First-principles data

Q: What does DFT (PBEsol) give for ordered Ga0.25Al0.75As0.5P0.5 in Pm?
A: The Debye temperature derived from elastic moduli is 421.7 K.

Task: estimate the DFT (PBEsol) result for CaMnRuGe2 in I-4m2.
Answer: second-order elastic constant C13 77.18 GPa, second-order elastic constant C33 166.2 GPa, second-order elastic constant C44 59.37 GPa, maximum local spin moment 2.712 μB, Poisson's ratio (Voigt–Reuss–Hill average) 0.291 and aggregate compressional wave velocity V_P 5.140 km s⁻¹

Q: What does r2SCAN meta-GGA give for a substitutional vanadium impurity at the Hf site in CrHfAs2 in P-3m1 (sublattice concentration 1/8)?
A: The cell parameter a is 3.706 Å, the lattice parameter c is 6.160 Å, the doped-site bond distance d_avg, averaged over the 8 nearest neighbours is 2.765 Å and the volume change per atom is -0.923 %.

Task: estimate the r2SCAN meta-GGA result for a substitutional Ga impurity at the Co site in L12 TiCo3 (sublattice concentration 1/24) (remark: doubtful: the cells may differ in a second way, such as a distortion that only some of them made, so their differences needn't come from the stated change).
Answer: ΔE_sub -0.45 eV

Q: What does r2SCAN+rVV10 give for the (101) Hf2NiZnN surface in P4/nmm (13.0-Å-thick slab)?
A: The mean density of states in a window of roughly ±0.2 eV centred on E_F is 0.522 states/eV per atom.

Task: estimate the vdW-DF-cx result for ordered PtTe0.375Se0.625 in Cm (remark: doubtful: it includes the strain energy of another functional's geometry).
Answer: formation energy -0.15 eV atom⁻¹

Task: estimate the HSE06 hybrid DFT result for the (001) MnGaGe surface in I4/mmm (17.2-Å-thick slab).
Answer: theoretical E_g 0.00 eV

Task: estimate the PBEsol+DMFT result for Ni2CuAuTe8 in C2/m.
Answer: theoretical E_g 0.00 eV

Task: estimate the optPBE-vdW result for a substitutional Ge impurity at the W site in hP12-WB2 in P6_3/mmc (sublattice concentration 1/16).
Answer: mean density of states in a window of roughly ±0.4 eV centred on E_F 0.308 states/eV per atom

In experiments on HfSe2 (P-3m1), the band gap is 1.31 eV (20 K, transmittance and thermoreflectance).
Task: estimate the SCAN+rVV10 result for HfSe2 in R-3m.
Answer: theoretical E_g 0.65 eV

Task: estimate the HSE06 hybrid DFT result for the (11-20) Ba2PtGa surface in R3m (9.0-Å-thick slab).
Answer: workfunction 2.57 eV

Q: What does DFT-LDA give for a substitutional Bi impurity at the Nb site in ilmenite-type LiNbO3 in R-3 (sublattice concentration 1/8) (remark: doubtful: it includes the strain energy of another functional's geometry)?
A: The ΔE_sub is 8.18 eV.

Task: estimate the HSE06 hybrid DFT result for a substitutional S impurity at the O site (site 4 of 8) in ordered Sr0.25Ca0.75HfO3 in Pm (sublattice concentration 1/24).
Answer: cell parameter a 5.657 Å, b lattice parameter 8.267 Å, lattice parameter c 5.728 Å, doped-site bond distance d_avg, averaged over the 4 nearest neighbours 2.558 Å and volume change per atom 3.300 %

Task: estimate the BEEF-vdW result for a neutral Al antisite on the Sc site in ScZnGaAl in Pmmm (32-atom supercell).
Answer: mean density of states in a window of roughly ±0.4 eV centred on E_F 0.362 states/eV per atom

Task: estimate the r2SCAN+D4+SOC result for BaAlSiF in P4/nmm.
Answer: formation energy -1.82 eV atom⁻¹

Task: estimate the HSE06 hybrid DFT result for gamma-PdCl2.
Answer: theoretical minimum direct band gap 2.389 eV and reciprocal of the direction-averaged inverse hole effective mass 1.528 m_e